r²SCAN gives tetragonal Y5Fe2Cu (I4/mcm, tetragonal) an average volume per atom of 24.5 Å³/atom.
Measurements on C4N4Te (P212121) find a volume of 16.72 Å³/atom (173 K, diffraction). r²SCAN+rVV10 predicts that orthorhombic C4N4Te (P212121, orthorhombic) has an average volume per atom of 15.8 Å³/atom.
r²SCAN+rVV10 predicts that monoclinic Rb2GeCl4F2 (C2/m, monoclinic) has an average volume per atom of 24.1 Å³/atom.
r²SCAN gives hexagonal Ta4SnGeC2 (P-6m2, hexagonal) an average volume per atom of 14.9 Å³/atom.
r²SCAN gives tetragonal LaOTeS2 (P4/nmm, tetragonal) an average volume per atom of 21.9 Å³/atom.
r²SCAN+rVV10 predicts that monoclinic Cs2YNpSe4 (P2/m, monoclinic) has an average volume per atom of 33.0 Å³/atom.
r²SCAN+rVV10 predicts that monoclinic Nb2NiSe2S4 (C2/m, monoclinic) has an average volume per atom of 20.2 Å³/atom.
r²SCAN gives hexagonal Zr3Co2Cu3 (P-62m, hexagonal) an average volume per atom of 15.7 Å³/atom.
r²SCAN gives tetragonal Mg3Au2 (I4/mmm, tetragonal) an average volume per atom of 18.2 Å³/atom.
r²SCAN+rVV10 predicts that orthorhombic CsLiPaSe3 (Cmcm, orthorhombic) has an average volume per atom of 30.3 Å³/atom.
r²SCAN predicts that orthorhombic Ti4V9Al11 (Cmmm, orthorhombic) has an average volume per atom of 15.1 Å³/atom.
r²SCAN gives monoclinic RbH2PO3Se (Cm, monoclinic) an average volume per atom of 16.1 Å³/atom.
r²SCAN predicts that monoclinic Mg5Rh2Zn5 (C2/m, monoclinic) has an average volume per atom of 16.7 Å³/atom.
r²SCAN gives triclinic BaCr10S16 (P-1, triclinic) an average volume per atom of 19.0 Å³/atom.
r²SCAN predicts that rhombohedral RbLiGa2H8 (R-3, rhombohedral) has an average volume per atom of 13.8 Å³/atom.
r²SCAN gives CaMgIn (Pnma) an average volume per atom of 27.5 Å³/atom.
r²SCAN predicts that monoclinic AgRhF5 (C2/c, monoclinic) has an average volume per atom of 14.4 Å³/atom.
r²SCAN predicts that orthorhombic TiV4Ir5 (Pmma, orthorhombic) has an average volume per atom of 13.9 Å³/atom.
r²SCAN gives tetragonal CaFeIrP2 (I-4m2, tetragonal) an average volume per atom of 15.7 Å³/atom.
r²SCAN predicts that rhombohedral Ba2Mg7 (R-3m, rhombohedral) has an average volume per atom of 31.0 Å³/atom.
r²SCAN gives monoclinic Ba2AlSi (P21/m, monoclinic) an average volume per atom of 34.9 Å³/atom.
r²SCAN+U predicts that monoclinic FrUI6 (C2, monoclinic) has an average volume per atom of 55.3 Å³/atom.
r²SCAN+rVV10 gives orthorhombic CsKHgS2 (Cmme, orthorhombic) an average volume per atom of 33.5 Å³/atom.
r²SCAN gives La2RuCu3 (Cm) an average volume per atom of 19.9 Å³/atom.
r²SCAN gives monoclinic Sc2Ga3Si2 (C2/m, monoclinic) an average volume per atom of 17.0 Å³/atom.
r²SCAN predicts that monoclinic K2Mg2O3 (P21/c, monoclinic) has an average volume per atom of 15.0 Å³/atom.
r²SCAN predicts that hexagonal TiTaGeC (P63mc, hexagonal) has an average volume per atom of 13.7 Å³/atom.
r²SCAN+U+rVV10 predicts that Fe2PoBr8 (C2/m) has an average volume per atom of 31.8 Å³/atom.
r²SCAN predicts that tetragonal NbNi2Zn (P4/mmm, tetragonal) has an average volume per atom of 12.8 Å³/atom.
r²SCAN gives orthorhombic Sc3Zn8 (Immm, orthorhombic) an average volume per atom of 16.6 Å³/atom.
r²SCAN+rVV10 gives monoclinic Cu2HgI2Cl2 (P2, monoclinic) an average volume per atom of 27.6 Å³/atom.
r²SCAN+rVV10 gives Sn5GeCl12 (C2/m) an average volume per atom of 28.7 Å³/atom.